1. orthorhombic ZnCdSeTe in Pmm2, +1% [010] uniaxial strain: HSEsol computed smallest direct gap 1.436 eV
2. monoclinic Ge2SSe in P21/m, -1.6% [100] uniaxial strain: rev-vdW-DF2 volume 22.0 Å³/atom
3. TaP4 in P4/mmm: PBE highest zone-centre vibration of the computed cell 438.6 cm⁻¹
4. orthorhombic cadmium metastannate in Pnma: PBEsol (remark: doubtful: it includes the strain energy of another functional's geometry) energy relative to the C2/m structure -80.92 meV/atom
5. hexagonal ScNbSe4 in P-6m2: r2SCAN+SOC (remark: doubtful: it includes the strain energy of another functional's geometry) formation energy -1.04 eV/atom
6. AgCrSSe in R3m, on the lattice of NaCrSSe: PBE mean distance to the nearest neighbour 2.588 Å, mean distance from the Ag site to its 6 nearest neighbours 2.904 Å
7. trigonal SnPb2Se2Te in P-3m1: PBE (remark: doubtful: the gap is so narrow that the bands may be inverted) mean electron effective mass 0.11 m_e
8. orthorhombic In2AlGaSb3As in Amm2: PBEsol computed band gap 0.00 eV
9. cubic CuZn in Pm-3m, fixed AuZn cell: PET-OMat-S (machine-learned potential) (remark: without LO-TO splitting) highest zone-center phonon frequency 103 cm-1
10. hcp Ta in P63/mmc: PBE density of states within about 0.2 eV of the Fermi level 1.308 states/eV per atom, mean Fermi velocity 4.591 10⁵ m/s, energy relative to the bcc structure 274.4 meV/atom
11. trigonal BeCu3O4 in P3m1: PBEsol formation energy -0.99 eV/atom
12. rhombohedral zirconium germanate in R-3m: r2SCAN volume 25.6 Å³/atom; vs experiment: ZrGeO4 (I41/a): volume = 10.41 Å³/atom (diffraction)